Calculated properties

The (0 1 0) surface plane of Ga6P5Sb in #8 (11.7 Å thick film) was studied in mBEEF, where its conduction band minimum below the vacuum level equals 4.32 eV.
Pb3SSeTe in #12 was studied in PBEsol, where its lowest zone-centre optic mode frequency (negative when imaginary) equals 25.65 cm⁻¹.
Within r2SCAN, the (1 1 0) surface plane of Cs2NaTiF6 in #225 (9.3 Å thick film) is found to have a magnetic moment per atom of 0.10 Bohr magnetons per atom.
Within HSE06, the (1 0 0) surface plane of Cu2MnSiS4 in #121 (10.6 Å thick film) is found to have a conduction band minimum below the vacuum level of 5.58 eV.
Within HISS, the (1 0 0) surface plane of Zr2N2O in #139 (8.0 Å thick film) is found to have a conduction band minimum below the vacuum level of 1.77 eV.
Within vdW-DF-C09, the (1 1 0) surface plane of RhPt5Pd4 in #123 (7.8 Å thick film) is found to have a work function of 5.36 eV.
Within TASK, substitutional lutetium on the strontium site (Lu_Sr) in orthorhombic strontium stannate in #62 (1 out of 8) is found to have a calculated largest eigenvalue gap in the neighborhood of the Fermi level of 3.204 eV and a calculated energy separation between the highest filled and lowest empty states of 0.000 eV. Experiment gives undoped SrSnO3 (Pnma) a band gap of 4.16 eV.
Ta substituting for As in Ag3AsO4 in P-43n (1 in 4) was studied in PBEsol, where its substitution energy E_sub equals -4.26 eV.
In substituting for Ge in Fe3Sn2Ge in P6/mmm (1 in 6) was studied in PBEsol (remark: not the ground state), where its substitution energy E_sub equals 0.07 eV.
Within PBEsol, CsFeMo2O8 in P-3m1 (remark: not the ground state) is found to have a unit cell dimension a of 5.706 Å and a unit-cell parameter c of 7.948 Å. Experimentally, it has a = 5.605, c = 8.012 Å (single crystal, single-crystal X-ray diffraction).
Within HSE06, the (100) surface of Fe3Co in P4/nmm (7.0 Å film) is found to have a magnetic moment per atom of 2.74 Bohr magnetons per atom.
Within r2SCAN, Cd4ZrTiO8 in P2221 is found to have an average electron effective mass of 0.39 mₑ.